Relaxed structures from a DFT study of Pt on Ti's site in TiO2 (I41/amd)

They can include metastable forms and reference structures, such as a clean host or a free molecule. Learned potentials proposed many of the starting structures, and made any amorphous part.

A periodic cell (O48PtTi23, charge +2, net moment 2 μB), relaxed in HSE06 with forces of up to 0.19 eV/Å left:
72
Lattice="0 0 9.58 -7.5551 7.5551 0 -9.4438 -1.8888 4.79" pbc="T T T"
Ti -3.839 2.837 1.122
Ti -7.548 6.517 1.243
O -5.682 2.84 1.596
O -9.441 6.611 1.623
O -7.567 2.825 3.171
O -3.809 2.832 3.159
O -11.325 6.593 3.172
O -7.561 6.555 3.188
Ti -5.655 -0.961 3.587
Ti -9.475 2.854 3.552
Ti -5.729 2.855 3.597
Ti -9.452 6.611 3.583
O -9.445 0.946 4.049
O -5.644 0.948 3.997
O -1.854 0.944 3.999
O -13.214 4.722 4.001
O -5.663 4.728 4.006
O -9.451 4.681 4.065
O -5.65 -0.952 5.553
O -13.249 2.837 5.554
O -5.671 2.84 5.554
O -9.444 6.624 5.577
O -9.445 -0.918 5.68
O -9.443 2.803 5.68
Ti -5.602 0.937 5.915
Pt -9.443 0.942 6.041
Ti -1.875 0.973 5.98
Ti -13.219 4.719 5.984
Ti -5.668 4.72 5.982
Ti -9.447 4.816 6.035
O -11.374 0.946 6.384
O -7.512 0.944 6.387
O -3.76 0.943 6.389
O -15.111 4.737 6.409
O -11.329 4.716 6.408
O -7.556 4.735 6.414
O -9.447 0.943 7.928
O -5.637 0.933 7.954
O -1.88 0.941 7.96
O -13.222 4.715 7.964
O -5.676 4.729 7.963
O -9.44 4.761 7.979
Ti -7.389 0.937 8.411
Ti -3.719 0.926 8.387
Ti -11.5 0.952 8.411
Ti -15.103 4.723 8.377
Ti -11.344 4.722 8.379
Ti -7.552 4.726 8.375
O -7.572 -0.934 8.786
O -11.305 2.821 8.788
O -7.573 2.835 8.789
O -3.788 2.831 8.784
O -11.323 6.604 8.796
O -7.541 6.653 8.851
O -11.379 0.944 10.348
O -7.525 0.941 10.347
O -3.786 0.935 10.342
O -15.119 4.729 10.356
O -11.336 4.713 10.355
O -7.567 4.707 10.368
Ti -7.523 -0.971 10.775
Ti -7.562 2.802 10.768
Ti -11.358 2.854 10.774
Ti -11.326 6.61 10.77
O -9.434 -0.911 11.217
O -5.658 -0.947 11.185
O -13.228 2.848 11.185
O -9.45 2.815 11.214
O -11.345 2.827 12.749
O -7.544 -0.952 12.75
Ti -9.416 -0.96 13.136
Ti -13.236 2.853 13.165

A periodic cell (O48PtTi23, charge +1, net moment 1 μB), relaxed in HSE06 with forces of up to 0.20 eV/Å left:
72
Lattice="0 0 9.58 -7.5551 7.5551 0 -9.4438 -1.8888 4.79" pbc="T T T"
Ti -3.823 2.832 1.144
Ti -7.554 6.562 1.251
O -5.672 2.834 1.601
O -9.449 6.609 1.631
O -3.76 2.835 3.136
O -7.547 2.835 3.174
O -11.335 6.587 3.176
O -7.56 6.58 3.192
Ti -5.671 -0.955 3.59
Ti -5.669 2.85 3.587
Ti -9.448 2.868 3.571
Ti -9.463 6.613 3.598
O -9.445 0.946 4.002
O -5.635 0.949 3.993
O -1.896 0.936 4.011
O -13.215 4.722 4.008
O -9.443 4.703 4.05
O -5.648 4.724 4.011
O -9.445 -0.965 5.643
O -5.668 -0.949 5.557
O -13.231 2.834 5.559
O -5.662 2.837 5.555
O -9.448 2.85 5.643
O -9.438 6.617 5.584
Ti -5.616 0.943 5.936
Pt -9.44 0.942 5.985
Ti -1.879 0.95 5.988
Ti -13.22 4.72 5.988
Ti -5.666 4.718 5.99
Ti -9.443 4.769 6.043
O -11.348 0.94 6.333
O -7.536 0.95 6.332
O -3.769 0.948 6.391
O -15.106 4.72 6.417
O -11.334 4.735 6.416
O -7.548 4.733 6.422
O -5.687 0.934 7.929
O -9.444 0.946 7.971
O -1.899 0.933 7.963
O -13.222 4.715 7.968
O -9.442 4.739 7.984
O -5.665 4.733 7.966
Ti -11.369 0.948 8.401
Ti -7.523 0.939 8.403
Ti -3.779 0.931 8.375
Ti -15.101 4.724 8.385
Ti -11.346 4.72 8.387
Ti -7.541 4.721 8.389
O -7.542 -0.947 8.801
O -11.334 2.836 8.802
O -7.538 2.843 8.803
O -3.795 2.83 8.781
O -11.34 6.609 8.8
O -7.548 6.631 8.835
O -11.332 0.944 10.342
O -7.57 0.942 10.341
O -3.793 0.937 10.343
O -15.119 4.721 10.365
O -11.337 4.721 10.364
O -7.566 4.713 10.374
Ti -7.535 -0.965 10.778
Ti -11.347 2.847 10.776
Ti -7.559 2.825 10.777
Ti -11.329 6.611 10.777
O -9.441 -0.93 11.215
O -5.666 -0.935 11.19
O -13.22 2.836 11.191
O -9.444 2.834 11.213
O -7.553 -0.958 12.753
O -11.336 2.835 12.752
Ti -9.442 -0.978 13.154
Ti -13.22 2.846 13.168

A periodic cell (O48PtTi23, charge -1, net moment 1 μB), relaxed in HSE06 with forces of up to 0.14 eV/Å left:
72
Lattice="0 0 9.58 -7.5551 7.5551 0 -9.4438 -1.8888 4.79" pbc="T T T"
Ti -3.791 2.827 1.181
Ti -7.553 6.566 1.196
O -5.684 2.825 1.621
O -9.459 6.585 1.608
O -7.571 2.838 3.178
O -3.816 2.84 3.198
O -11.348 6.634 3.169
O -7.554 6.626 3.172
Ti -5.672 -0.95 3.589
Ti -5.682 2.836 3.596
Ti -9.448 2.857 3.607
Ti -9.445 6.62 3.573
O -9.454 4.772 3.948
O -9.444 0.938 4.042
O -5.685 0.941 4.01
O -1.912 0.969 3.996
O -13.216 4.717 4.004
O -5.681 4.725 4.011
O -9.437 -1.125 5.52
O -9.453 3.002 5.521
O -9.436 6.649 5.543
O -5.664 -0.958 5.558
O -13.233 2.834 5.56
O -5.654 2.836 5.565
Ti -5.652 0.938 5.973
Ti -1.881 0.95 5.984
Ti -13.219 4.716 5.988
Ti -5.662 4.718 5.988
Ti -9.442 4.755 5.988
Pt -9.442 0.938 6.076
O -11.422 0.941 6.432
O -7.463 0.941 6.432
O -3.758 0.948 6.41
O -15.094 4.68 6.414
O -7.537 4.747 6.4
O -11.345 4.763 6.414
O -5.63 0.919 7.987
O -1.876 0.92 7.965
O -13.221 4.712 7.971
O -9.446 4.688 7.961
O -5.652 4.678 7.96
O -9.443 0.941 8.065
Ti -11.374 0.945 8.387
Ti -7.519 0.931 8.391
Ti -3.766 0.93 8.385
Ti -15.113 4.718 8.376
Ti -11.333 4.714 8.377
Ti -7.554 4.699 8.361
O -7.538 6.551 8.739
O -7.531 -0.957 8.799
O -11.346 2.837 8.799
O -7.524 2.801 8.79
O -3.75 2.827 8.801
O -11.307 6.599 8.8
O -7.568 4.67 10.333
O -7.548 0.925 10.37
O -3.8 0.928 10.354
O -11.349 0.95 10.371
O -15.107 4.715 10.36
O -11.345 4.716 10.36
Ti -7.556 -0.957 10.78
Ti -11.326 2.832 10.778
Ti -7.561 2.818 10.775
Ti -11.332 6.602 10.778
O -5.669 -0.956 11.191
O -9.436 -0.933 11.187
O -13.216 2.844 11.193
O -9.449 2.82 11.187
O -7.554 -0.967 12.753
O -11.336 2.834 12.753
Ti -9.444 -0.983 13.184
Ti -13.217 2.831 13.169

A periodic cell (O48PtTi23, charge +4, net moment 2 μB), relaxed in DD-RSH-CAM with forces of up to 0.14 eV/Å left:
72
Lattice="0 0 9.58 -7.5551 7.5551 0 -9.4438 -1.8888 4.79" pbc="T T T"
Ti -3.853 2.847 1.131
Ti -7.542 6.536 1.264
O -5.699 2.856 1.629
O -9.449 6.591 1.634
O -7.612 2.754 3.182
O -3.832 2.859 3.175
O -11.321 6.615 3.17
O -7.557 6.588 3.161
Ti -9.506 3.072 3.427
Ti -5.65 -0.974 3.592
Ti -5.753 2.824 3.609
Ti -9.461 6.699 3.552
O -5.569 0.939 3.993
O -1.836 0.991 3.998
O -13.223 4.718 4.017
O -5.704 4.702 4.027
O -9.508 1.014 4.076
O -9.451 4.75 4.083
O -9.459 -0.996 5.548
O -13.249 2.835 5.548
O -5.671 -0.937 5.566
O -5.723 2.798 5.562
O -9.424 6.702 5.577
O -9.508 2.842 5.798
Ti -5.409 0.922 5.884
Pt -9.483 0.909 5.99
Ti -1.783 1.051 5.988
Ti -13.233 4.709 5.988
Ti -5.69 4.695 5.987
Ti -9.464 4.98 6.092
O -7.545 0.879 6.172
O -11.388 0.926 6.427
O -3.687 0.966 6.398
O -15.109 4.703 6.428
O -11.324 4.724 6.408
O -7.59 4.667 6.415
O -9.377 0.881 7.899
O -5.637 0.93 7.894
O -1.842 0.989 7.978
O -13.223 4.71 7.958
O -5.685 4.683 7.951
O -9.448 4.812 7.983
Ti -3.691 0.93 8.421
Ti -11.549 0.979 8.393
Ti -7.561 4.635 8.367
Ti -15.096 4.68 8.382
Ti -11.359 4.741 8.384
Ti -7.316 0.88 8.55
O -7.57 -0.95 8.803
O -11.297 2.827 8.786
O -7.622 2.775 8.793
O -3.79 2.831 8.813
O -11.32 6.621 8.805
O -7.525 6.556 8.798
O -3.809 0.941 10.339
O -11.336 0.98 10.337
O -11.38 4.723 10.337
O -7.539 4.691 10.347
O -7.449 0.928 10.371
O -15.122 4.701 10.363
Ti -11.406 2.874 10.747
Ti -7.514 -1.023 10.808
Ti -7.544 2.843 10.777
Ti -11.337 6.607 10.777
O -5.666 -0.983 11.218
O -9.408 -0.941 11.218
O -13.242 2.824 11.195
O -9.461 2.948 11.184
O -11.335 2.813 12.75
O -7.559 -0.919 12.77
Ti -9.411 -1.163 13.162
Ti -13.26 2.847 13.171

A periodic cell (O48PtTi23, charge +1, net moment 1 μB), relaxed in DD-RSH-CAM with forces of up to 0.28 eV/Å left:
72
Lattice="0 0 9.58 -7.5551 7.5551 0 -9.4438 -1.8888 4.79" pbc="T T T"
Ti -3.824 2.832 1.145
Ti -7.554 6.561 1.25
O -5.671 2.834 1.612
O -9.448 6.604 1.64
O -3.759 2.835 3.126
O -7.548 2.836 3.165
O -11.336 6.59 3.166
O -7.561 6.58 3.182
Ti -5.671 -0.955 3.589
Ti -5.669 2.849 3.587
Ti -9.449 2.867 3.571
Ti -9.462 6.613 3.597
O -9.445 0.947 4.01
O -5.636 0.949 4.003
O -1.895 0.938 4.021
O -13.216 4.723 4.019
O -5.65 4.724 4.021
O -9.444 4.703 4.061
O -5.664 -0.949 5.547
O -13.231 2.833 5.549
O -5.66 2.836 5.545
O -9.447 -0.965 5.635
O -9.447 2.849 5.635
O -9.44 6.617 5.573
Ti -5.613 0.943 5.937
Pt -9.438 0.942 5.984
Ti -1.88 0.95 5.988
Ti -13.22 4.72 5.988
Ti -5.665 4.719 5.99
Ti -9.443 4.772 6.043
O -11.346 0.939 6.342
O -7.537 0.947 6.339
O -3.768 0.946 6.401
O -15.106 4.718 6.427
O -11.333 4.735 6.427
O -7.548 4.734 6.432
O -5.689 0.935 7.919
O -9.444 0.948 7.962
O -1.899 0.935 7.953
O -13.223 4.716 7.958
O -9.442 4.742 7.975
O -5.666 4.733 7.956
Ti -11.367 0.948 8.399
Ti -7.525 0.94 8.402
Ti -3.78 0.932 8.376
Ti -15.101 4.723 8.385
Ti -11.347 4.721 8.387
Ti -7.542 4.722 8.388
O -7.545 -0.946 8.812
O -11.335 2.835 8.812
O -7.541 2.843 8.813
O -3.797 2.831 8.791
O -11.341 6.61 8.81
O -7.549 6.632 8.846
O -11.332 0.943 10.331
O -7.565 0.942 10.33
O -3.793 0.937 10.332
O -15.116 4.72 10.354
O -11.337 4.72 10.354
O -7.562 4.713 10.363
Ti -7.536 -0.964 10.778
Ti -11.346 2.847 10.776
Ti -7.558 2.826 10.778
Ti -11.33 6.61 10.778
O -9.441 -0.935 11.226
O -5.666 -0.939 11.201
O -13.219 2.836 11.201
O -9.443 2.835 11.223
O -7.554 -0.955 12.743
O -11.336 2.835 12.742
Ti -9.442 -0.976 13.156
Ti -13.221 2.846 13.168

A periodic cell (O48PtTi23, charge -1, net moment 1 μB), relaxed in DD-RSH-CAM with forces of up to 0.26 eV/Å left:
72
Lattice="0 0 9.58 -7.5551 7.5551 0 -9.4438 -1.8888 4.79" pbc="T T T"
Ti -3.793 2.828 1.183
Ti -7.553 6.553 1.19
O -5.679 2.826 1.626
O -9.461 6.579 1.618
O -7.567 2.835 3.164
O -3.814 2.836 3.184
O -11.349 6.637 3.158
O -7.55 6.625 3.155
Ti -5.672 -0.952 3.587
Ti -9.443 2.843 3.615
Ti -5.675 2.835 3.593
Ti -9.445 6.612 3.569
O -9.449 4.784 3.946
O -5.682 0.94 4.024
O -1.911 0.971 4.009
O -13.217 4.716 4.014
O -5.679 4.722 4.019
O -9.442 0.938 4.059
O -9.438 -1.15 5.496
O -5.666 -0.954 5.549
O -13.228 2.833 5.549
O -9.456 3.028 5.497
O -9.44 6.653 5.535
O -5.653 2.834 5.553
Ti -5.651 0.939 5.976
Ti -1.878 0.952 5.984
Ti -13.221 4.717 5.988
Ti -5.66 4.722 5.987
Ti -9.445 4.768 5.982
Pt -9.444 0.94 6.108
O -11.411 0.942 6.446
O -7.476 0.94 6.447
O -3.763 0.947 6.415
O -15.094 4.673 6.422
O -7.537 4.749 6.408
O -11.349 4.768 6.423
O -9.448 4.69 7.945
O -5.649 4.675 7.947
O -5.629 0.922 7.974
O -1.877 0.924 7.952
O -13.22 4.713 7.958
O -9.442 0.94 8.095
Ti -11.367 0.942 8.394
Ti -7.522 0.934 8.397
Ti -3.771 0.929 8.383
Ti -15.111 4.716 8.375
Ti -11.332 4.715 8.376
Ti -7.552 4.707 8.357
O -7.542 6.537 8.736
O -7.532 -0.96 8.811
O -11.349 2.837 8.811
O -7.527 2.797 8.802
O -3.754 2.826 8.814
O -11.311 6.599 8.811
O -3.797 0.932 10.343
O -15.107 4.715 10.349
O -7.565 4.668 10.325
O -7.539 0.925 10.367
O -11.354 0.953 10.366
O -11.343 4.719 10.35
Ti -7.562 -0.957 10.781
Ti -11.324 2.835 10.779
Ti -7.565 2.815 10.775
Ti -11.337 6.601 10.779
O -5.673 -0.959 11.202
O -9.439 -0.936 11.191
O -13.216 2.844 11.203
O -9.449 2.821 11.191
O -7.554 -0.966 12.743
O -11.333 2.836 12.742
Ti -9.445 -0.97 13.192
Ti -13.215 2.83 13.167

A periodic cell (O48PtTi23, charge +3, net moment 3 μB), relaxed in HSE06 with forces of up to 0.22 eV/Å left:
72
Lattice="0 0 9.58 -7.5551 7.5551 0 -9.4438 -1.8888 4.79" pbc="T T T"
Ti -3.841 2.835 1.116
Ti -7.537 6.542 1.26
O -5.693 2.835 1.606
O -9.45 6.596 1.627
O -7.589 2.756 3.187
O -3.818 2.842 3.174
O -11.328 6.617 3.175
O -7.557 6.587 3.168
Ti -9.481 3.031 3.443
Ti -5.654 -0.97 3.59
Ti -5.736 2.837 3.612
Ti -9.463 6.685 3.552
O -5.642 0.938 4.011
O -1.848 0.971 3.997
O -13.225 4.711 3.991
O -5.693 4.716 4.001
O -9.44 1.019 4.111
O -9.449 4.732 4.067
O -9.442 -0.968 5.578
O -5.618 -0.964 5.56
O -13.245 2.831 5.551
O -5.667 2.831 5.553
O -9.445 6.675 5.593
O -9.44 2.812 5.804
Ti -5.588 0.922 5.915
Pt -9.44 0.932 6.013
Ti -1.856 1.032 6.006
Ti -13.223 4.711 5.981
Ti -5.679 4.715 5.975
Ti -9.45 4.936 6.08
O -11.376 0.916 6.399
O -7.509 0.899 6.402
O -3.747 0.96 6.406
O -15.1 4.716 6.41
O -11.315 4.672 6.397
O -7.572 4.674 6.398
O -9.442 0.899 7.895
O -5.628 0.925 7.968
O -1.852 1.008 7.987
O -13.213 4.715 7.962
O -5.677 4.692 7.955
O -9.437 4.808 7.987
Ti -7.365 0.889 8.405
Ti -3.707 0.922 8.39
Ti -11.522 0.964 8.391
Ti -7.548 4.645 8.377
Ti -15.092 4.704 8.382
Ti -11.348 4.731 8.382
O -7.574 -0.95 8.793
O -11.281 2.822 8.78
O -7.604 2.797 8.782
O -3.789 2.827 8.797
O -11.308 6.611 8.789
O -7.522 6.587 8.79
O -3.802 0.933 10.348
O -11.378 4.721 10.344
O -7.539 4.702 10.35
O -7.547 0.934 10.353
O -11.348 0.968 10.351
O -15.123 4.717 10.359
Ti -7.545 -0.968 10.782
Ti -7.534 2.797 10.754
Ti -11.389 2.867 10.752
Ti -11.35 6.617 10.769
O -5.673 -0.958 11.2
O -9.431 -0.945 11.211
O -13.229 2.845 11.187
O -9.457 2.939 11.182
O -7.559 -0.899 12.777
O -11.328 2.781 12.763
Ti -9.403 -1.121 13.158
Ti -13.253 2.844 13.166

A periodic cell (O48PtTi23, charge +2, net moment 2 μB), relaxed in HSE06:
72
Lattice="0 0 9.58 -7.5551 7.5551 0 -9.4438 -1.8888 4.79" pbc="T T T"
Ti -3.825 2.834 1.108
Ti -7.544 6.57 1.227
O -5.678 2.841 1.589
O -9.447 6.594 1.627
O -7.558 2.832 3.163
O -3.815 2.833 3.167
O -11.325 6.59 3.174
O -7.558 6.577 3.178
Ti -9.475 2.856 3.482
Ti -5.654 -0.97 3.585
Ti -5.731 2.854 3.599
Ti -9.45 6.614 3.561
O -5.65 0.94 4.002
O -1.866 0.941 4
O -13.23 4.716 3.995
O -5.669 4.726 4.004
O -9.442 0.992 4.065
O -9.448 4.665 4.089
O -13.241 2.835 5.549
O -5.678 2.836 5.55
O -5.623 -0.963 5.555
O -9.447 -0.933 5.624
O -9.437 6.648 5.584
O -9.438 2.795 5.813
Ti -5.606 0.929 5.908
Ti -1.869 1.01 5.991
Ti -13.223 4.715 5.985
Ti -5.685 4.718 5.977
Ti -9.445 4.896 6.043
Pt -9.438 0.955 6.058
O -11.384 0.91 6.399
O -7.496 0.901 6.403
O -3.758 0.945 6.396
O -15.106 4.726 6.409
O -11.319 4.683 6.403
O -7.57 4.702 6.405
O -9.441 0.906 7.939
O -5.627 0.936 7.965
O -1.871 0.954 7.966
O -13.216 4.717 7.961
O -5.679 4.721 7.957
O -9.437 4.798 7.99
Ti -11.515 0.937 8.394
Ti -7.37 0.922 8.408
Ti -3.711 0.91 8.381
Ti -15.102 4.721 8.379
Ti -11.337 4.71 8.376
Ti -7.557 4.722 8.39
O -7.563 -0.942 8.793
O -11.295 2.814 8.781
O -7.581 2.825 8.785
O -3.777 2.828 8.788
O -11.323 6.601 8.792
O -7.53 6.647 8.827
O -3.793 0.927 10.344
O -11.381 0.952 10.349
O -11.351 4.71 10.349
O -7.518 0.943 10.351
O -15.138 4.727 10.359
O -7.561 4.719 10.354
Ti -7.528 2.815 10.748
Ti -7.547 -0.964 10.781
Ti -11.386 2.863 10.762
Ti -11.344 6.614 10.768
O -5.664 -0.959 11.191
O -9.435 -0.893 11.217
O -13.241 2.843 11.176
O -9.454 2.829 11.205
O -11.351 2.838 12.739
O -7.548 -0.938 12.758
Ti -9.408 -0.96 13.171
Ti -13.248 2.851 13.162

A periodic cell (O48PtTi23, charge +3, net moment 3 μB), relaxed in DD-RSH-CAM with forces of up to 0.23 eV/Å left:
72
Lattice="0 0 9.58 -7.5551 7.5551 0 -9.4438 -1.8888 4.79" pbc="T T T"
Ti -3.843 2.834 1.118
Ti -7.539 6.537 1.256
O -5.699 2.832 1.617
O -9.452 6.589 1.637
O -7.602 2.773 3.18
O -3.838 2.847 3.166
O -11.329 6.625 3.166
O -7.558 6.597 3.161
Ti -9.482 3.054 3.438
Ti -5.656 -0.967 3.591
Ti -5.745 2.838 3.611
Ti -9.461 6.697 3.552
O -5.657 0.939 4.019
O -1.858 0.982 4.001
O -13.226 4.712 4.004
O -5.698 4.717 4.01
O -9.438 1.006 4.105
O -9.452 4.743 4.075
O -5.621 -0.962 5.548
O -13.246 2.831 5.543
O -5.669 2.833 5.543
O -9.437 -0.997 5.558
O -9.443 6.687 5.58
O -9.444 2.826 5.801
Ti -5.589 0.924 5.916
Pt -9.444 0.904 6.013
Ti -1.858 1.034 6.006
Ti -13.225 4.712 5.981
Ti -5.675 4.715 5.973
Ti -9.451 4.956 6.088
O -11.39 0.928 6.416
O -7.498 0.905 6.419
O -3.743 0.963 6.414
O -15.1 4.703 6.423
O -11.313 4.692 6.408
O -7.574 4.684 6.409
O -9.442 0.878 7.914
O -5.675 4.686 7.944
O -5.607 0.923 7.96
O -1.843 0.996 7.977
O -13.213 4.72 7.952
O -9.438 4.8 7.98
Ti -7.334 0.887 8.403
Ti -3.695 0.928 8.393
Ti -11.55 0.969 8.389
Ti -7.543 4.637 8.373
Ti -15.095 4.705 8.38
Ti -11.351 4.738 8.383
O -7.558 -0.947 8.801
O -11.3 2.821 8.786
O -7.593 2.786 8.787
O -3.781 2.829 8.805
O -11.304 6.611 8.803
O -7.521 6.562 8.797
O -7.533 0.933 10.343
O -3.798 0.935 10.338
O -11.357 0.971 10.34
O -15.117 4.718 10.349
O -11.378 4.721 10.336
O -7.54 4.695 10.339
Ti -7.539 -0.97 10.782
Ti -7.539 2.794 10.752
Ti -11.388 2.867 10.751
Ti -11.345 6.618 10.771
O -9.43 -0.953 11.22
O -5.673 -0.96 11.209
O -13.228 2.848 11.199
O -9.458 2.942 11.185
O -7.561 -0.922 12.766
O -11.322 2.802 12.754
Ti -9.401 -1.151 13.154
Ti -13.251 2.844 13.169

A periodic cell (O48PtTi23, charge +2, net moment 2 μB), relaxed in DD-RSH-CAM with forces of up to 0.15 eV/Å left:
72
Lattice="0 0 9.58 -7.5551 7.5551 0 -9.4438 -1.8888 4.79" pbc="T T T"
Ti -3.822 2.835 1.111
Ti -7.544 6.57 1.221
O -5.682 2.84 1.6
O -9.449 6.58 1.635
O -7.57 2.834 3.15
O -3.84 2.837 3.167
O -11.324 6.599 3.163
O -7.561 6.588 3.166
Ti -9.478 2.863 3.478
Ti -5.654 -0.97 3.583
Ti -5.745 2.856 3.598
Ti -9.45 6.62 3.557
O -5.661 0.941 4.012
O -1.87 0.953 3.998
O -13.23 4.716 4.003
O -5.681 4.728 4.012
O -9.442 1.001 4.086
O -9.451 4.664 4.105
O -5.626 -0.962 5.543
O -13.239 2.836 5.536
O -5.678 2.839 5.538
O -9.445 -0.98 5.595
O -9.432 6.663 5.567
Ti -5.61 0.93 5.908
O -9.441 2.816 5.857
Ti -1.869 1.016 5.991
Ti -13.225 4.715 5.983
Ti -5.682 4.721 5.974
Pt -9.439 0.915 6.056
Ti -9.446 4.922 6.054
O -11.398 0.92 6.424
O -7.483 0.909 6.429
O -3.752 0.947 6.404
O -15.102 4.712 6.418
O -11.314 4.691 6.409
O -7.574 4.706 6.41
O -13.215 4.719 7.948
O -5.678 4.714 7.945
O -9.441 0.887 7.969
O -5.602 0.933 7.963
O -1.862 0.955 7.955
O -9.438 4.802 7.982
Ti -11.554 0.942 8.394
Ti -7.329 0.919 8.411
Ti -3.696 0.912 8.383
Ti -15.105 4.722 8.375
Ti -11.341 4.716 8.376
Ti -7.554 4.717 8.386
O -7.562 -0.937 8.795
O -11.302 2.811 8.783
O -7.579 2.813 8.785
O -3.771 2.828 8.799
O -11.315 6.601 8.802
O -7.527 6.633 8.82
O -7.5 0.942 10.345
O -3.785 0.928 10.334
O -11.394 0.956 10.34
O -15.133 4.729 10.345
O -11.354 4.708 10.334
O -7.559 4.709 10.334
Ti -7.528 2.814 10.743
Ti -7.547 -0.962 10.781
Ti -11.387 2.86 10.759
Ti -11.344 6.611 10.767
O -5.662 -0.961 11.2
O -9.432 -0.89 11.223
O -13.243 2.845 11.184
O -9.457 2.825 11.209
O -7.547 -0.94 12.746
O -11.35 2.839 12.726
Ti -9.404 -0.968 13.179
Ti -13.249 2.852 13.159

A periodic cell (O48PtTi23, charge +4, atomic moments summing to 1.7 μB), relaxed in HSE06 with forces of up to 0.11 eV/Å left:
72
Lattice="0 0 9.58 -7.5551 7.5551 0 -9.4438 -1.8888 4.79" pbc="T T T"
Ti -3.859 2.849 1.13
Ti -7.542 6.532 1.266
O -5.699 2.858 1.621
O -9.45 6.605 1.617
O -7.605 2.727 3.195
O -3.814 2.864 3.181
O -11.317 6.604 3.182
O -7.557 6.565 3.175
Ti -9.503 3.051 3.45
Ti -5.655 -0.968 3.593
Ti -5.746 2.815 3.607
Ti -9.461 6.696 3.558
O -5.542 0.939 3.982
O -1.812 0.991 3.989
O -13.222 4.718 4.003
O -5.693 4.693 4.018
O -9.501 1.008 4.069
O -9.444 4.75 4.071
O -9.458 -0.975 5.57
O -5.688 -0.941 5.582
O -13.248 2.834 5.564
O -5.744 2.796 5.582
O -9.434 6.699 5.589
O -9.496 2.84 5.764
Ti -5.426 0.921 5.898
Pt -9.461 0.93 5.98
Ti -1.784 1.054 5.989
Ti -13.235 4.708 5.988
Ti -5.689 4.687 5.986
O -7.537 0.89 6.15
Ti -9.465 4.965 6.08
O -11.368 0.921 6.403
O -3.692 0.97 6.391
O -15.109 4.711 6.415
O -11.33 4.704 6.391
O -7.59 4.655 6.401
O -9.368 0.898 7.885
O -5.646 0.928 7.907
O -1.844 1.009 7.995
O -13.223 4.711 7.973
O -5.691 4.69 7.965
O -9.449 4.823 7.993
Ti -3.7 0.929 8.42
Ti -11.521 0.98 8.385
Ti -7.567 4.641 8.367
Ti -15.099 4.676 8.384
Ti -11.356 4.739 8.384
Ti -7.346 0.882 8.538
O -7.594 -0.958 8.791
O -11.268 2.829 8.773
O -7.642 2.782 8.783
O -3.807 2.832 8.8
O -11.321 6.622 8.789
O -7.521 6.567 8.797
O -11.327 0.983 10.349
O -11.383 4.726 10.348
O -7.459 0.926 10.379
O -3.815 0.941 10.354
O -15.128 4.7 10.376
O -7.542 4.692 10.363
Ti -7.515 -1.024 10.807
Ti -7.557 2.834 10.78
Ti -11.397 2.871 10.75
Ti -11.33 6.609 10.778
O -5.666 -0.984 11.208
O -9.41 -0.937 11.212
O -13.243 2.816 11.185
O -9.463 2.944 11.181
O -7.556 -0.891 12.786
O -11.338 2.797 12.767
Ti -9.414 -1.139 13.169
Ti -13.266 2.845 13.17

A periodic cell (O48PtTi23, charge +3, atomic moments summing to 2.6 μB), relaxed in HSE06 with forces of up to 0.16 eV/Å left:
72
Lattice="0 0 9.58 -7.5551 7.5551 0 -9.4438 -1.8888 4.79" pbc="T T T"
Ti -3.869 2.842 1.129
Ti -7.544 6.493 1.271
O -5.7 2.834 1.607
O -9.443 6.623 1.618
O -7.591 2.755 3.198
O -3.813 2.844 3.164
O -11.325 6.621 3.175
O -7.56 6.555 3.187
Ti -9.481 3.015 3.535
Ti -5.648 -0.96 3.593
Ti -5.737 2.841 3.612
Ti -9.456 6.685 3.571
O -5.624 0.945 4.002
O -1.822 0.976 3.993
O -13.214 4.72 3.994
O -9.455 4.747 4.038
O -5.683 4.716 4.003
O -9.442 0.951 4.074
O -5.646 -0.953 5.562
O -9.441 -0.944 5.634
O -13.252 2.837 5.562
O -9.443 2.835 5.644
O -5.666 2.835 5.564
O -9.455 6.65 5.582
Ti -5.577 0.931 5.92
Pt -9.448 0.949 5.986
Ti -1.862 0.994 5.989
Ti -13.22 4.719 5.985
Ti -5.664 4.716 5.984
Ti -9.452 4.85 6.063
O -11.368 0.946 6.373
O -7.522 0.936 6.377
O -3.746 0.953 6.397
O -15.111 4.733 6.409
O -11.33 4.717 6.406
O -7.557 4.723 6.41
O -9.447 0.942 7.888
O -5.632 0.92 7.958
O -1.853 1.005 7.988
O -13.221 4.714 7.97
O -5.672 4.697 7.967
O -9.438 4.763 7.98
Ti -7.377 0.905 8.402
Ti -3.709 0.938 8.398
Ti -11.512 0.981 8.402
Ti -7.544 4.65 8.367
Ti -15.095 4.705 8.382
Ti -11.349 4.739 8.384
O -7.593 -0.944 8.783
O -11.283 2.829 8.784
O -7.602 2.8 8.783
O -3.806 2.829 8.79
O -11.304 6.613 8.791
O -7.532 6.586 8.821
O -7.545 0.93 10.346
O -11.361 0.959 10.346
O -3.796 0.94 10.351
O -15.102 4.722 10.362
O -11.356 4.721 10.358
O -7.553 4.687 10.372
Ti -7.524 -0.976 10.774
Ti -7.579 2.783 10.776
Ti -11.362 2.861 10.771
Ti -11.333 6.614 10.771
O -9.432 -0.98 11.207
O -5.669 -0.953 11.194
O -13.219 2.852 11.195
O -9.456 2.888 11.203
O -7.559 -0.899 12.779
O -11.325 2.777 12.775
Ti -9.407 -1.122 13.124
Ti -13.242 2.849 13.171
